Computed values

## AlSb
PET-OMAD-S (machine-learned potential) results
atomic volume: 29.2 Å³ per atom
measured: volume = 28.86 Å³/atom (diffraction)

## Cd2AsPSe6 (R3)
MACE-MPA-0+D3(BJ) (machine-learned potential) results
atomic volume: 25.2 Å³ per atom

## Al2Ga2Te2SeS (P3m1)
PBE+D3(BJ) results
atomic volume: 26.6 Å³ per atom

## AsCoMn (#129)
DFT (PBEsol) results
atomic volume: 12.6 Å³ per atom

## SnSi2O6 (C2)
PBE+D3 results
atomic volume: 13.9 Å³ per atom

## pyrite-type PdS₂
SevenNet-0 (machine-learned potential) results
atomic volume: 17.3 Å³ per atom
measured: PdS2 (Pbca): volume = 18.99 Å³/atom (diffraction)

## O₄RuW (#65)
DFT (PBEsol) results
atomic volume: 10.7 Å³ per atom

## Al₂N₅Sc₃ (#12)
DFT (PBE) results
atomic volume: 10.4 Å³ per atom

## Ge₃MgO₆Sn₂ (#25)
r²SCAN+rVV10 results
atomic volume: 15.3 Å³ per atom

## hexagonal GeO₂
rigid-ion Morse (force field) results
atomic volume: 16.6 Å³ per atom
measured: volume = 13.53 Å³/atom (diffraction)

## SnGe (Fmmm)
SevenNet-0 (machine-learned potential) results
atomic volume: 24.1 Å³ per atom

## BCo₂ (#140)
MACE-MPA-0 (machine-learned potential) results
atomic volume: 8.6 Å³ per atom
measured: volume = 8.85 Å³/atom (diffraction)